First-principles data

Formula & Symmetry & Case & Functional & Remark & Result & expt. \\
\hline
CdB2GeO6 & R-3, No. 148 & - & DFT-LDA & - & bulk modulus B 176 GPa & - \\
CoNiCuSn2 & P3m1, No. 156 & -2% isotropic strain within the (11-20) plane & HISS & - & volume per atom 14.9 Å^3/atom & - \\
BaCaBeN2 & Cmcm & - & AM05 & doubtful: the cell and its end members may not have kept one structure & ΔE_mix vs. I4/mmm Ba2BeN2 and I4/mmm Ca2BeN2 75.78 meV atom⁻¹ & - \\
Cs2Sr2PAs & P4mm, No. 99 & - & sX-LDA & - & calculated E_g (direct) 1.395 eV & - \\
wurtzite cadmium monosulfide & P63mc, No. 186 & external pressure of 1.5 GPa & DFT (PBEsol) & - & calculated band gap E_g 1.10 eV & CdS (P63mc) at ambient pressure: band gap = 2.42 eV \\
zirconium orthogermanate & Cmmm, No. 65 & - & vdW-DF-cx & - & lowest optical-branch frequency at the BZ center (negative for an imaginary mode) 91.92 cm⁻¹ & - \\
ZrTiGeSi3 & C2, No. 5 & - & PET-MAD-S 1.6 (machine-learned potential) & - & highest Gamma-point phonon wavenumber of the calculated cell 385.2 cm⁻¹ & - \\
In2Ga2N3Sb & R3m, No. 160 & external pressure of 8 GPa & hybrid DFT (HSE06) & - & volume per atom 16.1 Å^3/atom & - \\
Ta8Pd & I4/mmm, No. 139 & - & DFT (PBEsol) & - & lowest optical-branch frequency at the BZ center (negative for an imaginary mode) 90.85 cm⁻¹ & - \\
NbAgCu4 & F-43m, No. 216 & - & DFT (r2SCAN) & - & E_form 0.10 eV per atom & - \\
Ge4C & C2/m, No. 12 & - & PET-OMat-S (machine-learned potential) & - & volume per atom 18.5 Å^3/atom & - \\
La2AsTe & R-3m, No. 166 & +1% isotropic strain within the (11-20) plane & PET-OMat-S (machine-learned potential) & without LO-TO splitting & ω_max(Γ) 165 cm⁻¹ & - \\
B2 CoGa & Pm-3m, No. 221 & under uniaxial strain of +2% in the [001] direction & SG4 & without LO-TO splitting & ω_max(Γ) 250 cm⁻¹ & - \\
TaIrPtNi & I-4m2, No. 119 & - & DFT (r2SCAN) & - & mean density of states in a window of roughly ±0.2 eV centred on E_F 0.672 states/eV per atom; mean magnitude of the group velocity on the Fermi surface 3.589 10⁵ m/s & - \\
Fe6GaGe & P4/mmm, No. 123 & - & MACE-MPA-0 (machine-learned potential) & without LO-TO splitting & ω_max(Γ) 243 cm⁻¹ & - \\
NiCo3 & Pm-3m, No. 221 & constrained to the MoCo3 lattice & r²SCAN+SOC & - & mean density of states in a window of roughly ±0.2 eV centred on E_F 0.735 states/eV per atom; maximum site-projected spin moment 1.974 Bohr magnetons; maximum on-site orbital magnetic moment (absolute value) 0.076 Bohr magnetons & - \\
Al5PSb4 & R3m & - & DFT (r2SCAN) & - & E_form -0.31 eV per atom & - \\
Mg2Zn3S3Te2 & R3m & - & CAM-B3LYP & doubtful: the k-mesh, or the interpolation on it, may be too coarse & calculated band gap E_g 4.95 eV & - \\
NaZnP & P4/nmm, No. 129 & - & r²SCANh & - & calculated E_g (direct) 1.831 eV & - \\
CrB-type NbB & Cmcm & +1.5% biaxial strain in the (010) plane & DFT (r2SCAN) & - & volume per atom 11.7 Å^3/atom & unstrained NbB (Cmcm): volume = 11.39 Å³/atom (diffraction) \\
Ti2S2SeTe & P3m1, No. 156 & - & rMS-RPBEl & - & mean density of states in a window of roughly ±0.2 eV centred on E_F 0.318 states/eV per atom & - \\
Ni2InSn & P63/mmc & - & hybrid DFT (HSE06) & - & lowest optical-branch frequency at the BZ center (negative for an imaginary mode) 68.44 cm⁻¹ & - \\
Ga5N2As3 & R3m, No. 160 & external pressure of 12 GPa & DFT (PBEsol) & - & lowest optical-branch frequency at the BZ center (negative for an imaginary mode) 30.32 cm⁻¹ & - \\
wurtzite CdSe & P63mc & - & DFT (r2SCAN) & without LO-TO splitting & ω_max(Γ) 184 cm⁻¹ & - \\